{"compound": "tin(IV) sulfide (SnS2)", "space_group": "Fd-3m, No. 227", "method": "r²SCAN", "atomic volume [Å³/atom]": 24}
{"compound": "Sr2AsI", "space_group": "R-3m", "system": "-1.5% uniaxial strain along [1-100]", "method": "PBEsol", "atomic volume [Å³/atom]": 34}
{"compound": "AlPd2Cu", "space_group": "Fm-3m", "method": "MACE-MPA-0 (machine-learned potential)", "atomic volume [Å³/atom]": 14}
{"compound": "Sr2NbO4", "space_group": "I4/mmm, No. 139", "system": "P = 10 GPa", "method": "HSE06", "atomic volume [Å³/atom]": 14}
{"compound": "ordered Cd0.4Zn0.6O", "space_group": "Cm, No. 8", "method": "PBEsol", "atomic volume [Å³/atom]": 13}
{"compound": "MgTiCuZn", "space_group": "F-43m", "method": "PET-OMat-S (machine-learned potential)", "atomic volume [Å³/atom]": 15}
{"compound": "ScZr3N", "space_group": "Pm-3m, No. 221", "method": "PET-OMAD-S (machine-learned potential)", "atomic volume [Å³/atom]": 18}
{"compound": "wurtzite magnesium telluride", "system": "P = 1 GPa", "measured": "MgTe (P63mc) at ambient pressure: volume 32.42 Å³/atom (diffraction)", "method": "LDA", "atomic volume [Å³/atom]": 32}
{"compound": "HfTiN2O", "space_group": "I4mm, No. 107", "method": "PET-OMAD-S (machine-learned potential)", "atomic volume [Å³/atom]": 15}
{"compound": "MgHg4SeTe4", "space_group": "Imm2, No. 44", "method": "HISS", "atomic volume [Å³/atom]": 33}
{"compound": "Al4SiC4", "space_group": "P63mc", "system": "-0.75% biaxial strain in the (0001) plane", "measured": "unstrained Al4SiC4 (P63mc): volume 11.20 Å³/atom (298 K, diffraction)", "method": "r²SCAN", "atomic volume [Å³/atom]": 11}
{"compound": "Sr2AuAl", "space_group": "R3m", "method": "PBEsol", "atomic volume [Å³/atom]": 34}
{"compound": "InGaAlVAs4", "space_group": "Pm, No. 6", "system": "+0.8% axial strain in the [100] direction", "method": "r2SCAN0", "atomic volume [Å³/atom]": 24}
{"compound": "AgMn2InTe4", "space_group": "I-42m, No. 121", "method": "LDA", "atomic volume [Å³/atom]": 30}
{"compound": "InGa3PSb3", "space_group": "P3m1, No. 156", "method": "PET-OMAD-S (machine-learned potential)", "atomic volume [Å³/atom]": 28}
{"compound": "fluorite-type platinum dialuminide", "measured": "volume 17.20 Å³/atom (diffraction)", "method": "MEAM (force field)", "atomic volume [Å³/atom]": 18}
{"compound": "HfSeH2", "space_group": "R3m, No. 160", "method": "LDA", "atomic volume [Å³/atom]": 11}
{"compound": "ordered AlAs0.8Sb0.2", "space_group": "R3m, No. 160", "method": "r²SCAN", "atomic volume [Å³/atom]": 24}
{"compound": "SiC", "space_group": "Ama2", "measured": "SiC (24-layer polytype, R3m): volume 10.37 Å³/atom (diffraction)", "method": "optPBE-vdW", "atomic volume [Å³/atom]": 12}
{"compound": "In3Al2P2As3", "space_group": "R3m, No. 160", "system": "(0001) biaxial strain, ε = -1%", "method": "PET-OMat-S+D3(BJ) (machine-learned potential)", "atomic volume [Å³/atom]": 25}
{"compound": "Nb8V", "space_group": "I4/mmm, No. 139", "method": "PBEsol", "atomic volume [Å³/atom]": 17}
{"compound": "TeO2", "space_group": "Fdd2", "system": "+2% uniaxial strain along [010]", "measured": "unstrained TeO2 (P41212): volume 14.66 Å³/atom (diffraction)", "method": "HSE06", "atomic volume [Å³/atom]": 16}
{"compound": "ScRhSe", "space_group": "F-43m", "method": "LDA", "atomic volume [Å³/atom]": 18}
{"compound": "LiGdPtGe2", "space_group": "I-4m2, No. 119", "method": "r²SCAN", "atomic volume [Å³/atom]": 18}
{"compound": "Ga2AlInN2As2", "space_group": "Pm", "method": "r²SCAN", "atomic volume [Å³/atom]": 17}
{"compound": "ZrAu", "space_group": "P4/nmm, No. 129", "method": "LDA", "atomic volume [Å³/atom]": 19}
{"compound": "ZnTi", "space_group": "P4/nmm, No. 129", "method": "PET-OMAD-S (machine-learned potential)", "atomic volume [Å³/atom]": 15}
{"compound": "magnesium metastannate (MgSnO3)", "space_group": "P21/m, No. 11", "system": "-0.8% axial strain in the [010] direction", "method": "BEEF-vdW", "atomic volume [Å³/atom]": 14}
{"compound": "WSiO4", "space_group": "I41md, No. 109", "method": "PBEsol", "atomic volume [Å³/atom]": 9}
{"compound": "L12 Ni3Pd", "method": "r²SCAN", "atomic volume [Å³/atom]": 12}
{"compound": "cubic BZO", "space_group": "Pm-3m, No. 221", "system": "-2% axial strain in the [001] direction", "measured": "unstrained BaZrO3 (Pm-3m): volume 14.73 Å³/atom (diffraction)", "method": "rigid-ion Morse (force field)", "atomic volume [Å³/atom]": 15}
{"compound": "CaMg2P2", "space_group": "P-3m1, No. 164", "method": "LDA", "atomic volume [Å³/atom]": 21}